{"compound": "Cu2O2Se2Sr2Zn", "space_group": "I4/mmm", "method": "HISS", "atomic volume [Å3/atom]": 16.8}
{"compound": "BiS5SbSn2", "space_group": "R3m", "method": "rVV10", "atomic volume [Å3/atom]": 26.6}
{"compound": "ordered TiS1.25Te0.75", "space_group": "P3m1", "system": "under uniaxial strain of +2.4% in the [11-20] direction", "method": "r²SCAN+D3(BJ)-ATM", "atomic volume [Å3/atom]": 22.8}
{"compound": "Ca2CdWO6", "space_group": "I4/m", "system": "at 6 GPa", "method": "LDA", "atomic volume [Å3/atom]": 12.0}
{"compound": "NTa", "space_group": "I41md", "system": "(001) biaxial strain, ε = +0.8%", "method": "r2SCAN", "atomic volume [Å3/atom]": 11.0, "experiment": "unstrained NTa (P6/mmm): volume = 11.28 Å³/atom (diffraction)"}
{"compound": "ScFeCo2C", "space_group": "P4/mmm", "method": "PBEsol", "atomic volume [Å3/atom]": 10.7}
{"compound": "As2CaLaPd2", "space_group": "P-3m1", "system": "under uniaxial strain of +1.2% in the [11-20] direction", "method": "r²SCAN+D3(BJ)", "atomic volume [Å3/atom]": 21.5}
{"compound": "C3Ta2WZr", "space_group": "R3m", "method": "PBEsol", "atomic volume [Å3/atom]": 12.3}
{"compound": "Ba2CuGe6Pt", "space_group": "Amm2", "method": "rev-vdW-DF2", "atomic volume [Å3/atom]": 22.5}
{"compound": "Mg2Si", "space_group": "Fm-3m", "method": "r²SCAN+D4", "atomic volume [Å3/atom]": 20.9, "experiment": "volume = 21.34 Å³/atom (diffraction)"}
{"compound": "Ta5W", "space_group": "P4/mmm", "method": "HSE12+SOC", "atomic volume [Å3/atom]": 17.8}
{"compound": "P2Pd2Sr", "space_group": "P4/mmm", "method": "HSE03+SOC", "atomic volume [Å3/atom]": 17.8, "experiment": "P2Pd2Sr (I4/mmm): volume = 17.48 Å³/atom (diffraction)"}